Computed values

| Compound | Symmetry | Functional | Result | lab value |
|---|---|---|---|---|
| cadmium metagermanate ilmenite | - | r²SCAN | density ρ 6.83 g cm⁻³; energy relative to competing phases 12 meV atom⁻¹; E_coh per atom 4.33 eV/atom | CdGeO3 (diopside type, C2/c): density 5.7 g/cm³ (direct density measurement) |
| hexagonal yttrium bromide | P63/mmc, no. 194 | r2SCAN+rVV10 | formation energy per atom -2.03 eV/atom | YBr3 (R-3): formation enthalpy -845.6 kJ/mol (298 K, solution calorimetry in 4 N HX) |